crystal & symmetry & case & functional & magnetic moment [Bohr magnetons per atom] & expt. \\
\hline
KCo2Se2 & I4/mmm & - & HSE12s & 1.0 & - \\
hexagonal Ni7Cu2 & P-62m & (10-10)-oriented surface, 5.9 Å thick film & DFT-PBEsol & 0.5 & - \\
tetragonal Sr3Co2O4Cl2 & I4/mmm & (101)-oriented surface, 3.8 Å thick film & DFT (r2SCAN) & 0.5 & - \\
tetragonal Pd5Ni & P4/mmm & (101)-oriented surface, 7.9 Å thick film & DFT (r2SCAN) & 0.5 & - \\
orthorhombic VGe3O8 & Immm & - & DFT-PBEsol & 0.1 & - \\
GdPdSb & P63mc & - & DFT-PBEsol & 2.3 & - \\
ScFeSi & - & (100)-oriented slab, thickness t ≈ 10 Å (ordered-cell indices), Mn substitution at the outermost Fe sites & DFT-PBEsol & 0.5 & - \\
cubic CrFe2Al & F-43m & - & DFT (r2SCAN) & 1.9 & CrFe2Al (Fm-3m): saturation moment per atom 0.3952 μB (2 K, SQUID) \\
GdCu2In & Fm-3m & (110) surface, 4.6 Å film & N12 & 1.7 & - \\
rhombohedral IrNi & R-3m & (10-10)-oriented surface, 5.3 Å thick film & DFT (r2SCAN) & 0.5 & - \\
FrCrSe2 & R-3m & (11-20) surface, 5.8 Å film & DFT (r2SCAN) & 0.8 & - \\
cubic Cs2UBr6 & Fm-3m & (111)-oriented surface, 19.1 Å thick film & MGGAC & 0.2 & - \\
cubic Fe2CoGe & F-43m & (110)-oriented surface, 8.0 Å thick film & r2SCAN+rVV10 & 1.7 & - \\
tetragonal CeNi2Ge2 & I4/mmm & - & optB86b-vdW & 0.1 & - \\
monoclinic Li2UBr6 & C2/m & - & PBEsol+SOC & 0.2 & - \\
tetragonal FeCo3 & I4/mmm & (100)-oriented surface, 8.7 Å thick film & DFT (r2SCAN) & 2.1 & - \\